Computed values

crystal	space group	system	theory	remark	result	expt.
BaPtBiO6	P312	-	r2SCAN meta-GGA	-	formation enthalpy -1.3 eV atom⁻¹	-
cubic NbMn	Pm-3m	-	DFT (PBEsol)	-	bulk modulus B0 239 GPa	-
tetragonal La2MgZnN	P4/mmm	at a pressure of 4.5 GPa	DFT (PBEsol)	-	mean atomic volume 21 A^3/atom	-
Sr2MgBN3	P4/mmm	-	DFT (PBEsol)	doubtful	average high-frequency dielectric constant 6.724; static refractive index n(0) averaged over directions 2.593	-
monoclinic Sr4Au2AsP	P2/m	-	HISS	-	theoretical direct band gap 0.922 eV	-
monoclinic MoNAs	C2/m	-	r2SCAN meta-GGA	without LO-TO splitting	top zone-centre optical mode 559 cm-1	-
monoclinic Na3LiSr2O4	Cm	-	DFT (PBEsol)	-	density 3.617 g cm⁻³; ⟨dNN⟩ 2.246 Å; length of lattice vector a 14.05 Å; unit cell dimension b 3.637 Å; length of lattice vector c 6.325 Å; β (conventional cell) 116.5 deg	-
hexagonal ScTa5	P-62m	-	PET-MAD-S 1.6 (machine-learned potential)	without LO-TO splitting	top zone-centre optical mode 231 cm-1	-
CaY2SnO6	R3	+4.5% biaxial strain in the (10-10) plane, other dimensions held	r2SCAN meta-GGA	-	frequency of the lowest Γ-point optical mode (negative values denote imaginary frequencies) 124.0 cm-1	-
orthorhombic Ge8SiC	Imm2	(001) in-plane biaxial strain of -3.6%	PET-OMAD-S (machine-learned potential)	without LO-TO splitting	top zone-centre optical mode 536 cm-1	-
tetragonal Ca3Zn2Ga	P4/mmm	(100) in-plane biaxial strain of +1%	HSE06 hybrid DFT	without LO-TO splitting	top zone-centre optical mode 179 cm-1	-
tetragonal SrZrO2S	P4mm	-	DD-r2SCANH	-	theoretical direct band gap 5.405 eV	-
W6PtGa	Pm-3	-	DFT (PBEsol)	-	VRH shear modulus G 139.8 GPa; modulus of elasticity (Hill average) 362.9 GPa; stiffness matrix element C11 594.2 GPa; stiffness matrix element C12 153.1 GPa; stiffness matrix element C44 102.1 GPa; Poisson's ratio from the Hill-averaged bulk and shear moduli 0.298	-
trigonal NbWTiC3	P3m1	-	r2SCAN meta-GGA	-	frequency of the lowest Γ-point optical mode (negative values denote imaginary frequencies) 85.93 cm-1	-
KNa2TlBrCl3	Pm	-	PET-OMat-S+D3(BJ) (machine-learned potential)	-	formation enthalpy -1.8 eV atom⁻¹	-
MoPt2-type VNi2	-	-	PET-OMAD-S (machine-learned potential)	-	mean atomic volume 11 A^3/atom	volume = 11.57 Å³/atom (diffraction)